* Cd2HgF6 [P-3m1], biaxially strained by +3% in the (0001) plane: HSE06@PBE computed Eg^dir 4.023 eV
* GaTe, two-dimensional structure: PBE+D3(BJ) computed Eg^dir 1.905 eV
* Rb2Ge2Cl3I3 [Pmmm], on the lattice of Rb2Sn2Cl3I3: rev-vdW-DF2 computed Eg^dir 0.677 eV
* wurtzite AlSb: GW (G₀W₀@PBE) computed Eg^dir 1.667 eV [experimental value: AlSb (F-43m): smallest direct gap 2.22 eV (300 K)]
* AgAu2N [P4/mmm], +1% biaxial strain in the (001) plane: HSE06+D3(BJ) computed Eg^dir 1.234 eV
* ordered Sc0.25Ga0.25Al0.5N [Cm]: HSEsol computed Eg^dir 4.340 eV
* MgSc2S4 thiospinel: HSE computed Eg^dir 2.616 eV [experimental value: band gap 3.0 eV (powder, 300 K, optical)]
* ZnO [F-43m]: HSE06@PBE computed Eg^dir 2.436 eV [experimental value: band gap 3.27 eV (zinc blende)]
* ordered Sr0.5Ba0.5HfO3 [P4/mmm]: LAK computed Eg^dir 4.460 eV
* ScYO3 [R-3]: HSE computed Eg^dir 6.442 eV
* HfSn3S8 [R-3m]: PBE0@PBE computed Eg^dir 2.300 eV
* Cs2LiSbBr6 [Amm2], applied [001]–[100] shear of +1.5%: DFT-LDA computed Eg^dir 0.503 eV
* ordered Sr0.5Ca0.5HfO3 [Pmm2], fixed BaCaHf2O6 cell: GGA-PBEsol computed Eg^dir 3.830 eV
* cassiterite (SnO2), biaxially strained by -1.6% in the (001) plane: HSE06@PBE computed Eg^dir 3.034 eV [experimental value: unstrained SnO2 (rutile, P42/mnm): band gap 3.7 eV (0 K)]
* ZrHf2SSe5 [P3m1], +1% uniaxial strain along [0001]: GW (G₀W₀@PBE) computed Eg^dir 1.946 eV
* Al6As5Sb [P1], fixed Ga6As5Sb cell: HSEsol computed Eg^dir 1.832 eV